First-principles data

formula & space group & system & experimental value & theory & remark & result \\
\hline
CoYGe$_5$ & P4/mmm & - & - & DFT (PBEsol) & - & electronic density of states near the Fermi level (within about 0.2 eV) 0.590 states/eV per atom \\
ZrZn$_4$P$_2$As$_2$ & P4/mmm & - & - & DFT (PBEsol) & - & mean atomic volume 19.2 Å³/atom \\
cubic HfPbO$_3$ & Pm$\bar{3}$m & - & HfPbO3 (Pbam): volume = 13.97 Å³/atom (diffraction) & DFT (PBE) & - & mean atomic volume 14.5 Å³/atom \\
PbSrF$_4$ & P4/nmm & - & - & LAK & - & calculated band gap 4.62 eV \\
Cs₄InVP₄ & I222 & - & - & DFT (PBE) & - & arithmetic mean of the Voigt and Reuss shear moduli 5.42 GPa; modulus of elasticity (Hill average) 14.68 GPa; Poisson's ratio from the Hill-averaged bulk and shear moduli 0.353; polycrystalline longitudinal elastic wave velocity v$_l$ 2.514 km/s; speed of sound (shear waves, polycrystal) 1.197 km/s \\
Sr2ZrNbO6 & I4/m & - & - & SCAN & doubtful: it includes the strain energy of another functional's geometry & formation energy -3.40 eV/atom \\
alpha-B & R-3m & +1.2% shear strain between [1-100] and [0001] & unstrained B (phase not stated): band gap = 1.55 eV (298 K) & PBE0@PBE & - & calculated band gap 2.53 eV \\
CuZnO2 & P3m1 & at 12 GPa & - & PET-OMat-S (machine-learned potential) & - & mean atomic volume 11.2 Å³/atom \\
Cr$_2$PSb & P$\bar{6}$m2 & on the lattice of Cr2PAs & - & DFT (PBE) & - & average nearest-neighbor distance 2.417 Å; mean distance between the antimony site and the 6 closest atoms 2.569 Å \\
Ti$_2$NbHfSi$_4$ & Pmmm & -0.8% biaxial strain in the (100) plane & - & PET-OMat-S (machine-learned potential) & - & strain energy per atom 0.981 meV atom⁻¹; ⟨σ$_∥$⟩ (tension positive) -1.275 GPa \\
ReTe2 & R3m & - & - & rev-vdW-DF2 & - & formation energy 0.21 eV/atom \\
Li$_3$As & P6/mmm & - & - & DFT (PBEsol) & - & directionally averaged hole effective mass (harmonic mean) 0.578 m_e \\
L12 Pt$_3$Y & Pm$\bar{3}$m & - & - & r²SCAN+rVV10 & - & electronic density of states near the Fermi level (within about 0.2 eV) 0.659 states/eV per atom; average electron speed at the Fermi level 4.325 10⁵ m/s \\
LaBi3O8 & Cm & +4.5% biaxial strain in the (100) plane, other dimensions held & - & DFT (PBEsol) & - & calculated E$_g$ (direct) 1.008 eV \\
Mo$_2$K$_3$Cl$_9$ & P6$_3$/mmc & +2.4% biaxial strain in the (0001) plane & unstrained Mo2K3Cl9 (P63/m): volume = 25.91 Å³/atom (diffraction) & MACE-MPA-0+D3(BJ) (machine-learned potential) & - & mean atomic volume 26.9 Å³/atom \\
CuSe & P4$_2$/mmc & - & - & r2SCAN meta-GGA & - & electronic density of states near the Fermi level (within about 0.2 eV) 0.361 states/eV per atom; average electron speed at the Fermi level 7.198 10⁵ m/s \\
L12 Ni$_3$Ge & - & at 6 GPa & - & SCAN & - & mean atomic volume 10.6 Å³/atom \\
BAlN$_2$ & P3m1 & - & - & DFT (PBE) & - & effective mass of electrons 0.51 m_e \\
SnMgO$_2$ & P2$_1$/m & +2.4% shear strain between [001] and [010] & - & optB88-vdW & - & calculated band gap 1.79 eV \\
GaInN$_2$ & P$\bar{4}$m2 & +1% uniaxial strain along [100] & - & GFN1-xTB (tight binding) & - & mean atomic volume 14.9 Å³/atom \\
AlInPSb & P3m1 & -0.8% biaxial strain in the (10-10) plane & - & SevenNet-l3i5 (machine-learned potential) & - & mean atomic volume 27.6 Å³/atom \\
Ga$_3$InO$_6$ & Cm & +4.5% biaxial strain in the (010) plane, other dimensions held & - & DFT (PBE) & - & ⟨σ$_∥$⟩ (tension positive) 11.72 GPa \\
Zn$_3$GeO$_4$ & R3m & - & - & rev-vdW-DF2 & doubtful: the gap is so narrow that the bands may be inverted & directionally averaged hole effective mass (harmonic mean) 3.229 m_e \\
RuSbAs & Pmn2$_1$ & - & - & DFT (PBE) & - & lowest zone-centre optic mode frequency (negative when imaginary) 93.35 cm⁻¹ \\